Calculated properties

formula & symmetry & case & functional & remark & WF [eV] & experiment \\
\hline
Al$_{2}$MoTi & Imm2 & (010) surface, film 12.6 angstroms in thickness & OFR2 & - & 4.3 & - \\
Mo$_{2}$VTi$_{2}$ & R$\bar{3}$m & (0001) surface, film 18.0 angstroms in thickness & HSEsol & - & 3.5 & - \\
NiZn13 & C2/m & (100) surface, 10.4 Å film & r²SCAN & - & 4.5 & - \\
LaIr2GeSi & I4mm & (100) surface, 4.1 Å film & vdW-DF3-opt2 & doubtful & 4.3 & - \\
Zn$_{2}$CaSi$_{2}$ & I4/mmm & (100) surface, film 8.3 angstroms in thickness & LDA & - & 3.9 & - \\
WRu2Si & P4/mmm & (110) surface, 4.0 Å film & GGA-PBEsol & - & 4.8 & - \\
Al$_{6}$Ni$_{3}$PtCo$_{2}$ & P2/m & (100) surface, film 12.2 angstroms in thickness & GGA-PBEsol & - & 4.8 & - \\
Ni3B & Cmcm & (100) surface, 5.4 Å film & GGA-PBEsol & - & 5.0 & - \\
Nb$_{3}$Te$_{2}$ & I4/mmm & sheet, layer count 2 & r2SCAN+D3(BJ) & doubtful & 3.8 & - \\
NiAsS & Pca21 & (010) surface, 11.2 Å film & r2SCAN+rVV10 & doubtful: a label or description may not fit the structure that was computed & 5.0 & - \\
PdPt$_{4}$Co & P4/mmm & (110) surface, film 3.8 angstroms in thickness & GGA-PBEsol & - & 5.6 & - \\
VPtSe3Te & - & sheet & WC & doubtful & 5.0 & - \\
Ti3MoC3N & R3m & (11-20) surface, 7.6 Å film & HSE & - & 3.7 & - \\
O3-MoLiO$_{2}$ & - & (10$\bar{1}$0) surface, film 4.8 angstroms in thickness & GGA-PBEsol & - & 3.5 & - \\
AlPtSr$_{2}$ & R3m & (11$\bar{2}$0) surface, film 4.3 angstroms in thickness & optB88-vdW & - & 2.7 & - \\
Co & P6/mmm & (0001) surface, film 4.0 angstroms in thickness & r²SCAN & - & 4.9 & Co (hcp, P63/mmc): work function = 5.1 eV ((0001) face, 300 K, photoemission) \\
Ni$_{2}$Pd & P$\bar{3}$m1 & (10$\bar{1}$0) surface, film 6.7 angstroms in thickness & vdW-DF2 & - & 5.3 & - \\
Sc$_{3}$Se$_{2}$S$_{2}$ & C2/m & (110) surface, film 7.0 angstroms in thickness & GGA-PBEsol & - & 4.1 & - \\
Co$_{2}$AsTe$_{2}$ & P6$_{3}$/mmc & sheet, layer count 3 & r2SCAN+rVV10 & - & 4.8 & - \\
Zn$_{3}$CaGe$_{2}$ & C2/m & (100) surface, film 7.2 angstroms in thickness & GGA-PBEsol & - & 3.8 & - \\
TaZr$_{2}$C$_{2}$N & P3m1 & (11$\bar{2}$0) surface, film 9.7 angstroms in thickness & r2SCAN+SOC & - & 3.1 & - \\
Sn$_{3}$Ba & P6$_{3}$/mmc & (0001) surface, film 5.4 angstroms in thickness & r²SCAN & - & 2.9 & - \\
SnAu$_{3}$Mg$_{2}$Sr$_{3}$ & Amm2 & (010) surface, film 6.7 angstroms in thickness & r²SCAN & doubtful & 2.7 & - \\
InAg$_{8}$Au$_{2}$ & C2/m & (001) surface, film 18.7 angstroms in thickness & SOGGA & - & 4.3 & - \\